DFT results

Calculations on UAsTe [P4/nmm] (+3% biaxial strain in the (001) plane) with HISS (remark: doubtful: the run may have ended in a false, metastable or unconverged electronic or spin state) yield a near-Fermi-level density of states (DOS, window half-width ≈ 0.2 eV) of 0.270 states/eV per atom, a spin polarization near the Fermi level of 41.92 %, a maximum atom-resolved spin moment of 2.055 μB, an E_strained − E_unstrained of 42.18 meV atom⁻¹ and an average of the two in-plane principal stresses (tension taken as positive) of 3.823 GPa. Measurements on unstrained UAsTe (I4/mmm) find an ordered moment of 1.59 μB (for U, at liquid helium temperature, by neutron diffraction). Calculations on tetragonal cadmium zinc selenide (Cd₂Zn₃Se₅) [No. 119] with PET-OMat-S+D3(BJ) (machine-learned potential) yield a volume of 25.0 A^3/atom. With MS2, we obtain for monoclinic barium copper nickel fluoride (BaCuNiF₆) [No. 5] a magnetic moment of 0.33 μ_B/atom. With PET-MAD-S 1.6 (machine-learned potential), we obtain for orthorhombic Au₉Li intermetallic [No. 47] (remark: without LO-TO splitting) a highest optical phonon frequency at Γ of 294 cm^-1. Calculations on AgTaO3 [Pm-3m] with HSE06 yield a calculated energy gap of 3.45 eV. With PBEsol+DMFT, we obtain for trigonal WMo₂S₂Te₄ [No. 156] (uniaxial [112̄0] strain of +2%) a max. long-lived d moment (PM state) of 0.066 μB, a largest instantaneous d-electron local moment of 1.770 μB and a ratio of the quasiparticle effective mass to the band mass of 1.045. With LDA, we obtain for cubic Ca₆SnSiNF [No. 216] (remark: doubtful: it includes the strain energy of another functional's geometry) a formation energy from the elements of -1.37 eV per atom. With AFQMC, we obtain for antifluorite K2O [Fm-3m] an atomization energy per atom of 2.662 eV per atom. When it is measured, the cohesive energy is 188.8 kcal/mol, or 2.729 eV per atom (experimental atomization energy per formula unit). Calculations on monoclinic magnesium niobium oxide (Mg₃Nb₂O₈) [No. 12] (uniaxial [100] strain of -2%) with r2SCAN yield a calculated direct band gap of 4.917 eV. Calculations on tetragonal Cd₅OS₄ [No. 119] with r2SCAN yield a volume of 23.3 A^3/atom. With r2SCAN, we obtain for tetragonal vanadium hafnium sulfide (VHfS₄) [No. 82] (ferromagnetic configuration) a spin polarization near the Fermi level of 98.71 % and a maximum atom-resolved spin moment of 0.987 μB. With PBEsol, we obtain for trigonal BaMgAg₂V₂O₈ [No. 147] (remark: doubtful) an electron band mass of 0.91 mₑ. Calculations on tetragonal CaVO₂H [No. 123] with r2SCAN (remark: doubtful: the gap is so narrow that the bands may be crossed or inverted) yield a calculated energy gap of 0.14 eV. Calculations on NaLiSn4Cl10 [I422] (at 4 GPa) with WC yield a calculated energy gap of 2.56 eV. With GW (G₀W₀@r2SCAN), we obtain for tetragonal Hg₂GeS₄ [No. 121] a calculated direct band gap of 2.164 eV and a median ħω of optical transitions of 6.108 eV. With PET-OMat-S (machine-learned potential), we obtain for RuCu3Ti5 [I-4m2] a formation energy from the elements of 0.33 eV per atom. Calculations on B-Ta₂O₅ (-2% (100) biaxial strain) with HSE06 yield a cell parameter a of 12.96 Å, a b of 4.776 Å, a unit-cell parameter c of 5.428 Å, a ρ_calc of 8.990 g/cc, a mean NN distance of 1.892 Å and a shortest O–X distance (X in the first shell) of 1.842 Å. Experimentally, Ta2O5 (C2/c) has a = 12.785, b = 4.854, c = 5.528 Å (X-ray powder diffraction, on the paper's own axes). Experimentally, unstrained Ta2O5 (phase not stated) has a density of 8.24 g/cm³. With PBEsol, we obtain for scheelite-type LuVO₄ [No. 88] (uniaxial [100] strain of +1.6%) a hole effective mass (harmonic mean over directions) of 1.953 mₑ, an E_strained − E_unstrained of 1.340 meV atom⁻¹ and a longitudinal stress in uniaxial tension (+) or compression (−) of 2.576 GPa. With rev-vdW-DF2, we obtain for Ni2AsI [R3m] a volume of 20.0 A^3/atom. Calculations on monoclinic C₂As₂F₁₂N₂Te₄ [No. 14] (under 3 GPa) with rVV10 (remark: doubtful) yield a hole effective mass (harmonic mean over directions) of 1.857 mₑ. With r2SCAN, we obtain for Mn2Al3Ga3 [C222] (-1.2% biaxial strain in the (001) plane) a calculated energy gap of 0.00 eV. With optB88-vdW, we obtain for tetragonal NbZn₂Al intermetallic [No. 123] a volume of 15.2 A^3/atom. With r2SCAN, we obtain for double perovskite NaLa₂TaO₆ (sheared by +3% between the [010] and [001] axes) an E_strained − E_unstrained of 2.605 meV atom⁻¹ and a σ_shear of 2.011 GPa. With SevenNet-0+D3(BJ) (machine-learned potential), we obtain for triclinic C₁₀H₆Br₆N₂O₂ [No. 2] (remark: doubtful: it relaxed to a cell whose proportions differ from the given one's by over 8%) a lowest zone-center optical phonon frequency (negative if imaginary) of 27.17 cm^-1. Calculations on orthorhombic scandium cobalt carbide (ScCoC₂) [No. 38] with WC yield a near-Fermi-level density of states (DOS, window half-width ≈ 0.2 eV) of 0.392 states/eV per atom. With PBEsol, we obtain for orthorhombic AgC₂N₃ [No. 63] (uniaxial [001] strain of -1%) an electron band mass of 0.40 mₑ. Calculations on tetragonal neodymium iridium phosphide (NdIrP) [No. 109] with r2SCAN yield a near-Fermi-level density of states (DOS, window half-width ≈ 0.2 eV) of 0.587 states/eV per atom, a spin polarization near the Fermi level of 12.65 % and a maximum atom-resolved spin moment of 2.763 μB. Calculations on tetragonal CrAu₄ intermetallic [No. 87] with r2SCAN yield a near-Fermi-level density of states (DOS, window half-width ≈ 0.2 eV) of 0.393 states/eV per atom, a spin polarization near the Fermi level of 21.40 % and a maximum atom-resolved spin moment of 3.506 μB. Experiment gives CrAu4 (I4/m) an ordered moment of 3.2 μB (Au4X structure, for Cr, literature magnetic measurement). With mBEEF, we obtain for triclinic BaSc₂Te₄O₁₂ [No. 2] (uniaxial [100] strain of -2.4%) a strong-absorption onset (α = 10 μm⁻¹) of 4.293 eV, a 589 nm reflectivity of 11.48 %, a real refractive index (589 nm) of 2.025, a k (589 nm) of 0.000, a real refractive index (193 nm) of 2.229 and a k (193 nm) of 1.230. Calculations on tetragonal SrSnO₃ ((001) biaxial strain, ε∥ = +3%, ε⊥ = 0) with N12 yield an E_strained − E_unstrained of 21.98 meV atom⁻¹ and an average of the two in-plane principal stresses (tension taken as positive) of 8.814 GPa. Calculations on trigonal magnesium cadmium sulfide (MgCdS₂) [No. 156] with r2SCAN yield a total energy with respect to the Pmc21-ordered phase of 4.975 meV atom⁻¹. With optB88-vdW, we obtain for tetragonal KCaBi intermetallic [No. 129] a volume of 40.8 A^3/atom.